DFT results

We ran WC on orthorhombic ordered W0.5Mo0.5 in Imma (uniaxial [010] strain of +2.4%) and found that its DOS within ~0.2 eV of EF is 0.542 states/eV per atom. When monoclinic Hf1 N4 Sn1 Zn2 in Pc (uniaxial [010] strain of -0.75%) is calculated with GGA-PBE, the mean atomic volume is 13.8 Å³ per atom. We ran GGA-PBEsol on trigonal Mo1 N2 V1 in P3m1 (biaxially strained by -1.5% in the (0001) plane, cell otherwise fixed) and found that its average nearest-neighbor distance is 2.069 angstrom, its shortest bond length from V to its first coordination sphere is 2.035 angstrom and its largest V–ligand distance in the first coordination shell is 2.061 angstrom. When orthorhombic ordered Ga0.25Al0.75As in Amm2 is calculated with r2SCAN+D3(BJ)-ATM, the calculated lowest direct bandgap is 1.612 eV. In the lab, Ga0.25Al0.75As (alloy, F-43m) shows a smallest direct gap of 2.42 eV (300 K, Schottky barrier photoresponse). We ran MACE-MPA-0 (machine-learned potential) on Mn2Ir3Au3 in P-4m2 and found that its lowest zone-center optical phonon frequency (negative if imaginary) is 71.80 cm-1. When rhombohedral B1 In1 N2 in R3m (at 2.5 GPa) is calculated with optB88-vdW, the calculated lowest direct bandgap is 0.828 eV. When rhombohedral ordered GeS0.5Se0.5 in R-3m is calculated with RPBE (remark: doubtful: it includes the strain energy of another functional's geometry), the ΔHf is -0.15 eV/atom. When trigonal Fe2 Mn1 in P-3m1 is calculated with r²SCAN, the net magnetic moment μ is 1.90 μB per atom. When 10H-SiC in P3m1 (at 15 GPa) is calculated with GLLB-SC, the electron effective mass is 0.47 m₀. When SiC (α, P63mc) at ambient pressure is measured, the electron mass is 0.6 m_e (averaged effective mass). We ran LDA on a sheet of AlTe and found that its electron affinity χ is 3.54 eV. When tetragonal Cl1 La1 O1 in P4/nmm is calculated with LDA, the low-frequency dielectric constant is 14.2. Experimentally, Cl1 La1 O1 (P4/nmm) has a static permittivity of 10.8 (nanostructure, along c). When SrPbTi2O6 in Pmm2 is calculated with mBJ (remark: doubtful), the electron effective mass is 1.25 m₀. When rhombohedral ordered AlP0.5As0.5 in R3m (uniaxial [0001] strain of +0.5%) is calculated with GW (G0W0 from PBE), the calculated lowest direct bandgap is 2.958 eV. We ran r²SCAN on orthorhombic Fe1 Na1 O4 V1 in Cmcm and found that its net magnetic moment μ is 0.00 μB per atom. When ZrTaC2 in R-3m is calculated with GGA-PBE, the DOS within ~0.2 eV of EF is 0.290 states/eV per atom and the average Fermi velocity is 7.126 10⁵ m/s. When half-Heusler TiNiSn in F-43m (+2.25% (001) biaxial strain) is calculated with rev-vdW-DF2 (remark: without LO-TO splitting), the highest Γ-point phonon frequency is 240 cm-1. In experiments on unstrained TiNiSn (F-43m), the highest zone-centre phonon is 255 cm⁻¹ (Raman spectroscopy). When NiAs-type CrTe in P63/mmc (-3% biaxial strain in the (0001) plane, other dimensions held) is calculated with GGA-PBEsol, the net magnetic moment μ is 1.55 μB per atom. Measurements on unstrained CrTe (NiAs-type hexagonal, P63/mmc) find a saturation moment per atom of 1.15 μB (2 K, vibrating sample magnetometry). When face-centered cubic Pt is calculated with SCAN, the bulk modulus B is 295 GPa. In the lab, it shows a bulk modulus of 278 GPa (compressibility). When monoclinic O3 Si1 Zn1 in C2/m (uniaxial [010] strain of +2%) is calculated with rigid-ion Morse (force field) (remark: doubtful: it relaxed to a cell whose proportions differ from the given one's by over 8%), the total energy per atom referenced to zero strain is 2.308 meV/atom and the applied uniaxial stress (σ > 0 for tension) is 3.422 GPa. When hexagonal In in P6/mmm is calculated with LDA, the DOS within ~0.2 eV of EF is 0.554 states/eV per atom and the average Fermi velocity is 13.36 10⁵ m/s. When wurtzite-stannite MgCu2SiSe4 (uniaxial [100] strain of -4.5%) is calculated with r²SCAN, the cell length a is 7.591 angstrom, the cell length b is 6.920 angstrom, the c-axis lattice parameter is 6.572 angstrom, the density is 4.765 g/cm^3, the average nearest-neighbor distance is 2.348 angstrom and the shortest bond length from Mg to its first coordination sphere is 2.544 angstrom. When MgCu2SiSe4 (Pmn21) is measured, a = 7.953, b = 6.797, c = 6.507 Å (single crystal, 293 K, single-crystal X-ray diffraction, on the paper's own axes). When unstrained MgCu2SiSe4 (orthorhombic, Pmn21) is measured, the density is 4.676 g/cm³ (single crystal, calculated from X-ray cell). We ran RPBE on cubic perovskite SrCoO3 in Pm-3m (-1% (001) biaxial strain) and found that its DOS within ~0.2 eV of EF is 0.689 states/eV per atom, its near-EF spin polarization is -75.53 % and its largest atomic spin magnetic moment is 1.747 μ_B. When unstrained SrCoO3 (cubic perovskite, Pm-3m) is measured, the ordered moment is 2.1 μB (polycrystal, for Co, electrochemical synthesis). We ran MACE-MPA-0 (machine-learned potential) on cubic Mn1 Si1 in F-43m and found that its ΔHf is 0.67 eV/atom. Experimentally, Mn1 Si1 (P213) has a formation enthalpy of -14.48 kcal/mol (298 K). We ran HSE06@PBE on orthorhombic Al7 As6 P1 in Imm2 (+1% (001) biaxial strain) (remark: doubtful: the k-mesh, or the interpolation on it, may be too coarse) and found that its calculated E_gap is 2.03 eV.